Simulation summary

formula  symmetry  case  measured  method  remark  result
Ca8Co  Fm-3m  -0.75% uniaxial strain along [110]  -  GGA-PBEsol  -  calculated band gap 0.00 eV
ordered Hf0.25Zr0.25Ti0.5PdCuZn  I-42m, No. 121  -  -  PET-OMat-S (machine-learned potential)  without LO-TO splitting  maximum zone-center phonon frequency (no LO-TO splitting) 227 cm^-1
MoSSe  -  sheet  -  GGA-PBEsol  -  calculated band gap 1.71 eV
TiFeSi2  Fm-3m, No. 225  same cell size and shape as MnFeSi2  -  GGA-PBEsol  -  bulk modulus K 339 GPa
InGeSb  R3m  -  -  r²SCAN  -  mean atomic volume 28.2 Å3/atom
Ag2CO3  P21/m  -1.5% uniaxial strain along [100]  -  LAK  -  average electron effective mass 0.66 m₀
YCu2Sn2  P4/nmm, No. 129  +2% biaxial strain in (001), no Poisson relaxation  -  DFT-LDA  doubtful  DOS within ~0.2 eV of EF 0.336 states/eV per atom
C14H8Se2  P2_1/c, No. 14  +1% biaxial strain parallel to (100)  -  DFT-LDA  -  average electron effective mass 2.19 m₀
C2Cl16Si6  P-1, No. 2  -  -  HSE06+D3  -  mean atomic volume 26.2 Å3/atom
U3Si2B2  I4/mmm  -  -  r²SCAN  doubtful: it includes the strain energy of another functional's geometry  formation energy from the elements -0.09 eV atom⁻¹
Pd2Si3  P-4c2, No. 116  -  -  LAK  -  DOS within ~0.4 eV of EF 0.361 states/eV per atom
CsAg2AuS2  C2/c  -  -  MACE-MPA-0 (machine-learned potential)  -  bulk modulus K 14 GPa
CsTlRuBr6  F-43m  -  -  r²SCAN  -  mass per unit volume 5.254 g/cm³; average distance from each atom to its closest neighbor 2.766 Å; a-axis lattice constant 10.51 Å; first-shell ⟨d⟩ at the Br site 2.494 Å
PtNO2F6  Cmmm  at 4 GPa  -  r2SCAN+D3(BJ)  -  mean atomic volume 11.3 Å3/atom
GaSnBi2  Fm-3m, No. 225  -  -  DFT-LDA  -  mean atomic volume 26.2 Å3/atom
PuPd3C  Pm-3m, No. 221  -  -  DFT-LDA  -  DOS within ~0.2 eV of EF 2.863 states/eV per atom; spin polarization P close to the Fermi level 75.61 %; maximum local spin moment 4.863 μB
Ba2HfBiO6  P-1, No. 2  -2.4% biaxial strain parallel to (010)  -  MACE-MPA-0 (machine-learned potential)  doubtful  strain energy 13.06 meV per atom; average in-plane stress (σxx + σyy)/2 (tensile > 0) -5.581 GPa
ZrPd5Ga  P4/mmm, No. 123  +1% [001] uniaxial strain  -  HSE  -  DOS within ~0.2 eV of EF 0.144 states/eV per atom; strain energy 0.790 meV per atom; σ_uniaxial (tensile > 0) 1.451 GPa
Ti3Au2In  P4/mmm, No. 123  under an applied pressure of 8 GPa  -  r2SCAN-L  doubtful  maximum local spin moment 0.655 μB
CdTiO3 (cadmium titanate)  I4/mcm, No. 140  -  CdTiO3 (Pna21): volume = 11.03 Å³/atom (diffraction)  PET-OMAD-S (machine-learned potential)  -  mean atomic volume 11.0 Å3/atom
C14H10As4  P-1, No. 2  -  -  rVV10  -  hole conductivity effective mass (directional harmonic mean) 0.832 m₀
C20H14F4O4  P-1, No. 2  under an applied pressure of 1 GPa  -  r2SCAN+D3(BJ)  -  cell parameter along the c axis 10.38 Å; mass per unit volume 1.700 g/cm³; average distance from each atom to its closest neighbor 1.174 Å; min. C–1NN distance 1.077 Å; longest C bond length in the first coordination shell 1.492 Å
Sc2GeSe4  Fd-3m  -  -  GGA-PBEsol  -  hole conductivity effective mass (directional harmonic mean) 0.330 m₀; Hill shear modulus 10.00 GPa; VRH Young's modulus 28.29 GPa; c11 68.37 GPa; c12 48.11 GPa
ordered AlP0.4As0.2Sb0.4  Cm, No. 8  -  -  r²SCAN  -  formation energy from the elements -0.49 eV atom⁻¹